Simulation summary

Cu2InScO4 (space group #162), uniaxial strain ∥ [0001]: +3% / DFT-HSE06 / calculated band gap: 2.3 eV
In4AlBP6 (space group #156) / DFT-PBEsol / calculated band gap: 0.0 eV
CdAs2O6 (space group #162), ε_biax = +1.5% in the (0001) plane, all other strains zero / HSE06@PBE / calculated band gap: 3.6 eV
WN (space group P63/mmc), +1.5% biaxial strain in the (0001) plane / DFT-PBEsol / calculated band gap: 0.0 eV
ZnSiO3 ilmenite, uniaxial strain ∥ [1-100]: -1.5% / DFT-r2SCAN / calculated band gap: 4.3 eV
ordered Si0.25Ge0.75O2 (space group #71) / GW (G₀W₀@PBE) / calculated band gap: 4.0 eV
HfW2TiO8 (space group #35), ε_biax = +1.5% in the (001) plane, all other strains zero / DFT-PBE / calculated band gap: 0.0 eV
rock-salt ZnTe (space group Fm-3m) / DFT-PBE / calculated band gap: 0.0 eV [expt.: ZnTe (F-43m): band gap 2.26 eV (298 K)]
InScO3 (space group P63/mmc) / DFT-PBE / calculated band gap: 2.4 eV
AlB3N2As2 (space group #25), at 6 gigapascals / GW (G₀W₀@PBE) (remark: doubtful: the step to a band edge, which was taken from another method's bands, may not hold here) / calculated band gap: 0.5 eV
BaTaSbO6 (space group #216) / HSE06@PBE / calculated band gap: 4.5 eV
MgSn5O6 (space group #99), ε_biax = +1.5% in the (001) plane / rSCAN / calculated band gap: 1.0 eV
GeCSi6 (space group #8), ε_biax = -2.4% in the (100) plane / DFT-PBEsol / calculated band gap: 0.0 eV
ZnInGaTe4 (space group #5), ε_biax = -1.5% in the (001) plane / DFT-r2SCAN / calculated band gap: 1.3 eV
HfC (space group #160) / DFT-HSE06 / calculated band gap: 1.3 eV
ordered GeS0.25Se0.75 (space group #6), at 2 gigapascals / DFT-HSE06 / calculated band gap: 1.0 eV [expt.: GeS0.25Se0.75 (alloy, Pnma): band gap 1.27 eV (nanostructure, diffuse reflectance)]
CrFeBr4 (space group #8) / LAK / calculated band gap: 0.0 eV
NaTi3Se6 (space group #164) / PBE+D3(BJ) / calculated band gap: 0.0 eV
TiAlI6 (space group #146), at the lattice parameters of TiCrI6 / DFT (LDA) / calculated band gap: 0.0 eV
Ta5TiN3 (space group Cm) / DFT-r2SCAN / calculated band gap: 0.0 eV
cuprite (Cu2O), uniaxial strain ∥ [111]: +1.5% / GW (G₀W₀@PBE) / calculated band gap: 1.2 eV [expt.: unstrained Cu2O (Pn-3m): band gap 2.1 eV (direct)]
AlB5N6 (space group Cm), +2.4% biaxial strain in the (001) plane / HSE06@PBE / calculated band gap: 6.3 eV
InAl4GaN6 (space group P3m1) / DFT-PBE / calculated band gap: 1.6 eV
Ag2In (space group #25), ε_biax = +1.2% in the (100) plane / DFT-PBE / calculated band gap: 0.0 eV